## Ga2MgSe2Te2 (No. 5)
PET-OMAD-S (machine-learned potential) results
volume per atom: 28 A^3/atom

## AlB4N5 (No. 160), -0.5% biaxial strain parallel to (0001)
PBEsol results
volume per atom: 7 A^3/atom

## RhPd3Zn4 (P4/mmm)
PET-OMat-S (machine-learned potential) results
volume per atom: 14 A^3/atom

## GePtZr (No. 216), -4.5% biaxial strain parallel to (001)
r2SCAN results
volume per atom: 19 A^3/atom
experiment: unstrained GePtZr (Pnma): volume 16.91 Å³/atom (295 K, diffraction)

## AgGaSr (No. 44)
PBEsol results
volume per atom: 23 A^3/atom

## CaCu2Se4Si (No. 121)
HISS results
volume per atom: 23 A^3/atom

## CsVOBrCl3 (P1), +1% biaxial strain in the (100) plane
LDA results
volume per atom: 25 A^3/atom

## Ga4PSb3 (Cmmm)
LDA results
volume per atom: 21 A^3/atom

## ilmenite NiO3Ti (No. 148), uniaxially strained by +3% along [1-100]
PBEsol results
remark: not the ground state
volume per atom: 10 A^3/atom
experiment: unstrained NiO3Ti (R-3): volume 10.08 Å³/atom (diffraction)

## Ge4S2SeTe (No. 8)
r2SCAN results
remark: doubtful: it relaxed to a cell whose proportions differ from the given one's by over 8%
volume per atom: 24 A^3/atom

## BiCaS3 (No. 12)
HISS+SOC results
volume per atom: 27 A^3/atom

## HgMgS2 (No. 8)
PBE0 results
volume per atom: 22 A^3/atom

## O6PbRu2 (No. 162)
GAM results
volume per atom: 14 A^3/atom

## NbSi4Ti (No. 22)
LDA results
volume per atom: 14 A^3/atom

## HfPt2S4Se2 (No. 164)
rVV10 results
volume per atom: 22 A^3/atom

## BrCl4ISTl2 (No. 107)
AM05 results
volume per atom: 30 A^3/atom

## AuCuSn8 (No. 21)
HISS results
volume per atom: 24 A^3/atom

## Rh2Zr (No. 194)
r²SCAN+rVV10 results
volume per atom: 16 A^3/atom

## AsAuTe4 (No. 12)
r2SCAN results
volume per atom: 27 A^3/atom

## chalcopyrite CuInS2
LDA results
volume per atom: 20 A^3/atom
experiment: volume 21.22 Å³/atom (diffraction)

## PbSi5Sn2 (No. 111)
LDA results
volume per atom: 24 A^3/atom

## CuGaPt2 (No. 69)
r2SCAN results
volume per atom: 14 A^3/atom

## AlC2Hf2InSc4 (No. 139)
HISS+SOC results
volume per atom: 18 A^3/atom

## AuRu2Y3 (No. 123), uniaxially strained by -1.5% along [100]
r2SCAN results
volume per atom: 21 A^3/atom